DFT results

formula  space group  case  method  V/N [Å³ per atom]  experiment
ordered BaZr0.5Ti0.5O3  P4/mmm, no. 123  -  PET-OMAD-S (machine-learned potential)  13.6  -
SrCd2Sb2  P-3m1, no. 164  -  DFT-PBE  31.9  volume 30.04 Å³/atom (diffraction)
Cd3SSe2  P-3m1, no. 164  at 3 GPa  DFT (LDA)  20.4  -
MoO3-II  P21/m, no. 11  -  rev-vdW-DF2  12.8  MoO3 (Pnma): volume 12.68 Å³/atom (293 K, diffraction)